Simulation summary

- Li4ZnF6 (P-31m): r2SCAN volume 9.1 Å³/atom
- Zr2O3Se (P-3m1): r2SCAN volume 14.8 Å³/atom
- ThPt2 (Cmcm): r2SCAN net magnetic moment 0.00 μB/atom
- PbO (P4/nmm): rev-vdW-DF2 density 8.95 g/cm³, energy above competing phases -192 meV/atom; vs observed: density 9.13 g/cm³ (α)
- Fe3Pt (R-3m): r2SCAN net magnetic moment 2.29 μB/atom; vs observed: Fe0.75Pt0.25 (Pm-3m): saturation moment per atom 2.15 μB
- Ba2Hg3O4I2 (C2/m): r2SCAN volume 25.5 Å³/atom
- CsKCoO3 (P2_1/m): r2SCANh computed least direct gap 2.56 eV, density 3.87 g/cm³
- NiO(OH) (nickel oxyhydroxide) (C2/c): r2SCAN+U formation energy -0.95 eV/atom; vs observed: NiO(OH) (phase not stated): formation enthalpy -391.2 kJ/mol (298 K)
- KFeSi2O6 (P1): HSE06 band gap by HSE06 4.81 eV
- LiMgCrF6 (P4_2nm): r2SCAN+U computed least direct gap 4.10 eV
- Rb2AgCoCl6 (Fm-3m): r2SCAN+rVV10 volume 23.6 Å³/atom
- ScNi4Al (P4/mmm): r2SCAN bulk modulus 165 GPa
- stage-1 rubidium graphite: r2SCAN+rVV10 bulk modulus 108 GPa
- Ga2SeS (P63mc): r2SCAN net magnetic moment 0.00 μB/atom
- BaAuBr (Pnma): HSE06 computed band gap 1.04 eV
- Li3Ni4O7 (R3): r2SCAN net magnetic moment 0.07 μB/atom